First-principles data

According to rev-vdW-DF2, PbBaN2C2S2Cl2 (space group Pm, #6) has a volume per atom of 21.7 Å³/atom.
According to PBE, NbNO (space group I4_1md, #109) has a volume per atom of 13.4 Å³/atom. Experiment gives NbNO (P21/c) a volume of 10.65 Å³/atom (diffraction).
At the PET-OMAD-S (machine-learned potential) level, ordered Sn0.25Si0.75 (space group I-42d, #122) shows a formation enthalpy of 0.25 eV per atom.
According to PBEsol, ordered Zr0.2Ti0.8N (space group I4/m, #87) has a DOS within ~0.2 eV of EF of 0.429 states/eV per atom, a G_VRH of 180.1 GPa, an E_VRH of 446.8 GPa, an elastic stiffness constant C11 of 572.9 GPa, an elastic stiffness constant C12 of 153.9 GPa and an elastic stiffness constant C13 of 131.8 GPa.
According to PBEsol, an atomically thin sheet of SiP has a conduction band minimum below the vacuum level of 4.00 eV.
According to LDA, a neutral Te-on-Sn antisite defect (Te_Sn) in ZnSnSeTe (space group R3m, #160) (28-atom cell, μi = μi(pure element)) (remark: doubtful: it includes the strain energy of another functional's geometry) has a defect formation energy of 1.23 eV.
At the r²SCAN level, the (10-10) surface of CoCuSn2 (space group P-3m1) (13.8 Å film) shows an electron work function of 4.30 eV.
According to PBE, the (110) face of ordered Si0.5Sn0.25Ge0.25 (space group P4/mmm, #123) (t_film = 10.9 Å) has a DOS within ~0.2 eV of EF of 0.421 states/eV per atom.
According to PBE0@PBE, a neutral C-on-Si antisite defect (C_Si) (site 1 of 3) in ordered Sn0.5Si0.5C (space group P3m1, #156) (36-site supercell) has a calculated max. energy gap near EF of 2.492 eV and a calculated E_gap (HOMO-LUMO) of 2.492 eV.
According to PET-OMAD-S (machine-learned potential), the (11-20) surface of Ir2Pd2GeSi (space group P3m1) (4.1 Å film) has a surface formation energy of 1.81 J/m2.
According to PBE, neutral interstitial La (La_i) in A-La2O3 (biaxial ε∥ = +2% on (0001), 30 atoms/cell) has a displacement d_max of the most displaced host atom of 0.323 Å.
According to PBEsol, the (100) face of SrCsBr3 (space group Pnma, #62) (t_film = 8.4 Å) has a surface formation energy of 0.21 J/m2.
According to r2SCAN+rVV10, Bi substituting for Se (site 1 of 4) in WMoSe2Te2 (space group P3m1) (1 in 16) (remark: doubtful: the moment doesn't fit the electron count, so bands are partly filled on this k-mesh) has a total spin magnetic moment of the cell of 0.626 Bohr magnetons and a largest atomic spin magnetic moment of 0.145 Bohr magnetons.
According to PBEsol+D3(BJ), an atomically thin sheet of SnSSe (space group P6_3mc, #186) (3-layer stack) has a calculated E_gap of 0.35 eV. When SnSSe (alloy, P-3m1) is measured, the band gap is 1.59 eV (nanostructure, diffuse reflectance).
At the LDA level, rock-salt SnSe (space group Fm-3m) (remark: doubtful: the result may have an error that comes from the set-up or the analysis) shows a G_VRH of 34.66 GPa, an E_VRH of 87.65 GPa, a ν_VRH of 0.264, an aggregate compressional wave velocity VP of 4.102 km/s, a S-wave velocity of the polycrystalline material of 2.322 km/s and a ΘD (elastic) of 261.1 K. In experiments on SnSe (Pnma), the shear modulus is 9.7 GPa (ultrasonic pulse echo), the longitudinal speed of sound is 2730 m/s (ultrasonic pulse echo) and the transverse speed of sound is 1250 m/s, or 1.25 km/s (ultrasonic pulse echo). In experiments on SnSe (orthorhombic distorted rock salt, Pnma), the Debye temperature is 188 K (300 K). In experiments on SnSe (α, Pnma), the Young's modulus is 39 GPa and the Poisson's ratio is 0.22.
According to LDA, the (11-20) face of CoMn (space group P-6m2, #187) (t_film = 7.3 Å) (remark: doubtful) has an electron work function of 4.10 eV.
At the PBEsol level, a Cd-on-Ga substitution (Cd_Ga) in ordered In0.5Ga0.5P0.5As0.5 (space group R3m, #160) (1 out of 7) shows an a-axis length of 4.062 Å, a c-axis lattice parameter of 20.34 Å, a mean distance between the dopant and its 4 nearest neighbours of 2.579 Å and a relative change in volume per atom of 0.693 %.
According to HSEsol, TiGeO4 (space group Pmn2_1, #31) has a calculated minimum direct band gap of 3.252 eV.
At the HSE06 level, the (11-20) face of ordered Cd0.5Hg0.5S (space group P3m1, #156) (t_film = 8.3 Å) shows a valence band maximum below the vacuum level of 6.51 eV.
At the r2SCAN+D3(BJ) level, an atomically thin sheet of 2H-WSSe (4-layer stack) (remark: doubtful) shows a valence band maximum below the vacuum level of 5.81 eV.
At the PET-OMat-S (machine-learned potential) level, the (010) face of ottemannite Sn2S3 (t_film = 3.8 Å) shows a surface formation energy of 0.11 J/m2.
According to r²SCAN, a neutral O vacancy (V_O) (site 2 of 6) in γ-WO3 (32-site supercell) (remark: doubtful) has a total spin magnetic moment of the cell of 0.312 Bohr magnetons and a largest atomic spin magnetic moment of 0.038 Bohr magnetons.
At the r²SCAN level, PbSnSi2Ge4 (space group Cm, #8) shows a G_VRH of 42.54 GPa, an E_VRH of 104.0 GPa, a highest Γ-point phonon frequency of the simulation cell of 386.0 cm-1, a ν_VRH of 0.222, an aggregate compressional wave velocity VP of 4.644 km/s and a S-wave velocity of the polycrystalline material of 2.777 km/s.
At the PBE level, Zn3SiO5 (space group P4/nmm, #129) shows an a-axis length of 6.466 Å, a c-axis lattice parameter of 4.737 Å, a ρ_calc of 5.102 g/cm^3, an average nearest-neighbor distance of 1.812 Å and a mean bond length at the Zn site for 5-fold coordination of 2.141 Å.
According to LDA, the (010) face of orthorhombic SnPd (t_film = 8.0 Å) (remark: doubtful: it includes the strain energy of another functional's geometry) has a surface formation energy of 1.40 J/m2.
At the PBEsol level, the (0001) face of Ni2Fe3 (space group R-3m, #166) (t_film = 8.1 Å) shows a DOS within ~0.2 eV of EF of 1.239 states/eV per atom, a spin polarization near the Fermi level of -66.76 % and a largest atomic spin magnetic moment of 3.031 Bohr magnetons.
According to PET-OMAD-S+D3(BJ) (machine-learned potential), a neutral S vacancy (site 3 of 3) in CdZn3S3Se (space group Cm) (under +1.6% of biaxial strain in the (001) plane (on the ordered crystal's own axes), 32-atom cell, from the pure elements) has a defect formation energy of 3.65 eV.
According to LDA, a sheet of rhombohedral Sb2Te3 (space group R-3m) (1 layer) has a cleavage energy of 0.35 J/m2.
At the GW (G0W0@PBE) level, GaAl5N4AsP (space group P3, #143) shows a calculated E_gap of 1.70 eV.
According to PBE, a Ga-on-Zn substitution (Ga_Zn) (site 3 of 4) in ordered Mg0.2Zn0.8O (space group R3m, #160) (25% Ga-doped) has a calculated E_gap (HOMO-LUMO) of 0.000 eV.
At the r²SCAN level, the (100) face of ZrHfN (space group Cmmm, #65) (t_film = 3.7 Å) shows an average nearest-neighbor distance of 2.193 Å, a distance between the top and bottom atomic planes of the slab of 2.808 Å and a smallest interatomic separation of 2.157 Å.
According to LDA, the (11-20) surface of ScZnAlO4 (space group R3m) (4.9 Å film) has a conduction band minimum below the vacuum level of 3.61 eV.